We ran DFT-r2SCAN on Ag3SBr in Fmm2 and found that its energy relative to the R3 phase is 3.10 meV/atom.

We ran DFT-PBEsol on Pb3ZnS2Se2 in P3m1 and found that its electron effective mass m* is 0.48 mₑ.

When LiFeN in P6_3mc (-0.75% uniaxial strain along [0001]) is calculated with MACE-MPA-0 (machine-learned potential) (remark: doubtful: it relaxed to a cell whose proportions differ from the given one's by over 8%; without LO-TO splitting), the ω_max(Γ) is 438 1/cm.

When GdN in Fm-3m (at 12 GPa) is calculated with DFT-r2SCAN, the V/N is 14.4 Å³/atom. Experiment gives GdN (Fm-3m) at ambient pressure a volume of 15.62 Å³/atom (diffraction).

When ordered Sn0.5Si0.5O2 in Cmmm (+4.5% shear strain between [001] and [010]) is calculated with DFT (LDA), the wavenumber of the lowest-lying optical phonon at the Brillouin zone centre (negative if imaginary) is 134.9 1/cm, the ε_∞ (isotropic average) is 4.040 and the static refractive index n(0) averaged over directions is 2.010.

We ran r²SCAN+D3(BJ) on CuBiSeCl2 in Cmcm (+1.6% biaxial strain in the (001) plane) and found that its d_max from Cl to its first coordination shell is 2.895 Å and its lattice strain Δd/d_0 of the (001) planes is -0.983 %.

We ran rVV10 on Ge2VAsS5 in P3m1 (on the lattice of Ge2VSbS5) and found that its mean NN distance is 2.595 Å and its avg. NN distance at the As site (6 neighbors) is 2.699 Å.

When MnFeNi6 in P4/mmm is calculated with DFT-PBE, the E_form is -0.11 eV atom⁻¹.

When PdPtSi2 in P2_1/m is calculated with MACE-MPA-0 (machine-learned potential), the wavenumber of the lowest-lying optical phonon at the Brillouin zone centre (negative if imaginary) is 50.46 1/cm.

When CaHfLi2Sn4 in P4/mmm is calculated with PET-OMAD-S (machine-learned potential), the E_form is -0.46 eV atom⁻¹.

We ran MACE-MPA-0+D3(BJ) (machine-learned potential) on ordered W0.25Mo0.75S2 in Pmm2 (+2% biaxial strain in the (010) plane) and found that its ΔE vs. the undeformed cell is 14.88 meV/atom and its half-trace of the in-plane stress tensor (compression negative) is 6.359 GPa.

We ran SevenNet-0 (machine-learned potential) on Pb2CdWO6 in Imm2 and found that its V/N is 15.6 Å³/atom.

We ran DFT-r2SCAN on ordered Hf0.5Ti1.5NbN3 in P4/mmm and found that its V/N is 10.3 Å³/atom.

We ran HSE06@PBE on wurtzite CdSe in P6_3mc (+1% uniaxial strain along [0001]) and found that its calculated smallest direct gap is 1.412 eV. In experiments on unstrained CdSe (wurtzite, P63mc), the band gap is 1.75 eV (300 K).

We ran DFT-PBEsol on ordered In0.5Ga0.5P0.5As0.5 in R3m and found that its E_form is -0.27 eV atom⁻¹.

When cubic LaAlO3 in Pm-3m is calculated with GW (G0W0@PBEsol), the calculated bandgap is 4.87 eV. In experiments on LaAlO3 (R-3c), the band gap is 5.6 eV (single crystal, optical measurement).

When ordered Ga0.8Al0.2As0.4Sb0.6 in R3m is calculated with WC, the calculated bandgap is 0.00 eV.

We ran DFT-PBEsol on Sc3InN4 in R-3m (+1.2% uniaxial strain along [1-100]) and found that its calculated bandgap is 0.59 eV.

We ran DFT-PBEsol on t-ZrO2 (at 2.5 GPa) (remark: without LO-TO splitting) and found that its ω_max(Γ) is 654 1/cm. Experimentally, ZrO2 (tetragonal, P42/nmc) at ambient pressure has a highest zone-centre phonon of 648 cm⁻¹ (powder, Raman spectroscopy).

When a sheet of BiSbS3 is calculated with SCAN, the electron affinity is 5.17 eV.

We ran DFT-PBE on HfZr2GeO8 in Amm2 and found that its cell length a is 3.616 Å, its b-axis lattice constant is 6.941 Å, its lattice constant c is 10.84 Å, its mass per unit volume is 6.853 g/cm3 and its mean NN distance is 1.968 Å.

When 2H-WSe2 (-1% biaxial strain in the (0001) plane) is calculated with rVV10, the calculated smallest direct gap is 1.525 eV. In experiments on unstrained WSe2 (2H, P63/mmc), the smallest direct gap is 1.78 eV (single crystal, 117 K, A exciton series limit, n = 2 to 5, thickness above 200 nm, exciton absorption series).

We ran DFT-PBE on GeY2S4 in I-4m2 and found that its mass per unit volume is 3.780 g/cm3, its mean NN distance is 2.715 Å, its cell length a is 5.500 Å, its lattice constant c is 11.00 Å and its avg. NN distance at the Y site (6 neighbors) is 2.737 Å.

We ran DFT-PBEsol on Ta2CrC3 in Immm and found that its mass per unit volume is 12.06 g/cm3, its mean NN distance is 2.149 Å, its cell length a is 3.096 Å, its b-axis lattice constant is 4.368 Å, its lattice constant c is 9.164 Å and its avg. NN distance at the Cr site (6 neighbors) is 2.154 Å.